With TASK, we obtain for GeIrS [P21/c] a theoretical smallest vertical gap minus fundamental gap at the TASK level of 0.82 eV.
Calculations on CsCl2F [No. 160] with hybrid DFT (HSE06) yield a theoretical electronic band gap of 4.43 eV.
Calculations on Na3SrFe2(PO4)3 [No. 15] with r2SCAN+U yield an incompressibility of 87 GPa.
With DFT (r2SCAN), we obtain for Mn4Co8Ga3Si [No. 166] a modulus of rigidity (G) of 111 GPa and an E of 282 GPa.
With r2SCAN+rVV10, we obtain for NH4K6Na4Tl4Be6AlF30 [No. 8] a ΔH_f of -2.94 eV per atom.
Calculations on Bi2Sb2C3H6Te5Cl2 [No. 1] with HSE06 with spin-orbit coupling yield a HSE06 k-linear spin-splitting coefficient at the CBM of 1.20 eV Å, an overall single-axis fraction of the CBM spin texture (HSE06) of 51 %, a direct–fundamental bandgap difference ΔE_g in HSE06 with SOC of 0.02 eV, a HSE06 overall share of valence-band-edge spins along a single axis of 55 %, a valley splitting energy at the top of the valence band with the HSE06 hybrid functional of 0.000 meV and a proportion of Rashba-type spin texture at the CB edge calculated with HSE06 of 99 %.
Calculations on IrSCl [No. 186] with vdW-DF-cx yield a net spin moment of 0.00 μ_B/atom.
With r2SCAN's bands fitted to HSE06's (with spin-orbit coupling), we obtain for Ca3Al2As4 [No. 15] a band gap used in the calculation (HSE06 with spin-orbit coupling) of 1.70 eV.
Calculations on HgGa2SiAs4 [No. 82] with r2SCAN+rVV10 yield a ΔH_f of -0.21 eV per atom.
Calculations on Sc3CoC4 [No. 71] (spin-orbit: if heavy) with DFT (r2SCAN) yield a logarithmic moment ω_log of the Eliashberg spectral function at the r2SCAN level, after any spin-orbit correction of 34.8 meV, a clean-limit λ_L (r2SCAN, SOC-corrected where applicable) of 73 nm, a r2SCAN superconducting coherence length in the clean limit, including any spin-orbit correction of 741 nm and a λ × mean-squared phonon energy from r2SCAN (SOC correction included, if any) of 921 meV².
Calculations on Au2InAlTe4 [No. 82] with r2SCAN+rVV10 yield an incompressibility of 55 GPa.
Calculations on GeNb9O9Br20F [No. 8] with DFT (r2SCAN) yield a cell volume per atom of 24.5 Å^3/atom.
With hybrid DFT (HSE06), we obtain for ordered Cs0.5Rb0.5Pb [No. 142] a theoretical direct gap E_g^dir of 0.78 eV and a theoretical band gap in the presence of spin-orbit coupling of 0.76 eV.
Calculations on KPbLaSn2Te5 [No. 160] (temperature: 600, bands: hse06, carriers: electrons, doping: 19) with AMSET without the carriers' screening of phonons (r2SCAN's bands fitted to HSE06's, with spin-orbit coupling) yield an AMSET electron drift mobility at T = 600 K of 19 cm²/Vs, an AMSET electron mobility along the second-best axis at 600 K of 28 cm²/Vs, a POP share of the total electron scattering rate at 600 K (pure crystal) of 93 %, an inverse electron lifetime due to polar phonons in the impurity-free crystal at 600 K of 176.1 per ps, an AMSET-calculated mobility at 600 K for an electron concentration of 10¹⁹ cm⁻³ of 18 cm²/Vs and an electron conductivity σ_n at 600 K (10¹⁹ electrons/cm³, AMSET) of 29 S/cm.
With r2SCANh, we obtain for BaNbO2N [No. 26] a net spin moment of 0.00 μ_B/atom.
With an optimally tuned hybrid (PBE-based), we obtain for GaAlSi2As2 [No. 156] an optimally tuned short-range exact-exchange fraction of 26.3 % and a spread of the WF selected for tuning of 3.59 Å².
Calculations on La3Mo2O10 [No. 1] with r2SCAN+U yield a calculated density of 5.93 g/cc and a formation energy with respect to competing phases of 47 meV/atom.
With DFT (r2SCAN), we obtain for GeSi2O6 [C2/c] a high-frequency dielectric constant ε_∞ of 2.55, a lowest optical phonon frequency at Γ of 70 cm-1 and a highest zone-centre phonon wavenumber with the longitudinal-optical (LO) correction of 1193 cm-1.
Calculations on wurtzite magnesium monosulfide with HSEsol yield a cell volume per atom of 22.3 Å^3/atom. When MgS (Fm-3m) is measured, the volume is 17.61 Å³/atom (diffraction).
Calculations on Sc2O2Te [No. 164] with DFT (r2SCAN) yield an incompressibility of 118 GPa.
Calculations on KGaSb4 [No. 62] with hybrid DFT (HSE06) yield a net spin moment of 0.00 μ_B/atom.
With DFT-PBEsol, we obtain for Si2C5 [No. 33] a ΔH_f of 1.10 eV per atom.
Calculations on technetium(III) bromide [No. 59] with r2SCAN+rVV10 with independent particles and HSE06's gap, at long wavelengths yield an independent-particle birefringence Δn in the long-wavelength limit of 0.684 and a long-wavelength refractive index (IPA) of 2.54.
Calculations on NaLiPbSnBi6 [No. 156] with r2SCAN+rVV10 yield a ΔH_f of -0.12 eV per atom.
Calculations on the (210) MgNb2Si2 surface [No. 127] with DFT (r2SCAN) yield a surface energy of 1.89 J m⁻².
Calculations on ZrWRe2N6 [No. 63] (temperature: 300) with Boltzmann equation in r2SCAN yield an average lattice thermal conductivity at 300 K (r2SCAN) of 30.9 W/mK, a lattice contribution to the thermal conductivity along the least conducting axis at 300 K, calculated by solving the BTE with the r²SCAN functional of 10.46 W/mK, a r2SCAN Boltzmann-transport lattice thermal conductivity anisotropy (highest/lowest direction) at 300 K of 4.09, a mean relative phonon linewidth at 300 K (BTE, r2SCAN) of 0.37 % and a fraction of the phonon thermal conductivity carried by interband tunneling at 300 K (r2SCAN BTE) of 0.57 %.
Calculations on Pd2CuZn2Al [No. 19] with DFT (r2SCAN) yield a cell volume per atom of 13.7 Å^3/atom.
Calculations on Fe2Pt2O7 [No. 15] with r2SCAN+U yield an incompressibility of 232 GPa.
Calculations on Li2ZnS2 [P3m1] with DFT (r2SCAN) yield a cell volume per atom of 16.5 Å^3/atom.
Calculations on ordered Ga1.2Al0.8O3 [No. 12] with hybrid DFT (HSE06) yield a theoretical direct gap E_g^dir of 4.43 eV.
With DFT (r2SCAN), we obtain for barium tellurite [No. 161] a static dielectric constant κ of 13.2. When BaTeO3 (phase not stated) is measured, the static permittivity is 10 (ceramic, microwave frequency).
With r2SCAN, from the Fermi surface, we obtain for Po3Te2 [R-3m] a ⟨ω_p⟩ (r2SCAN) of 9.39 eV.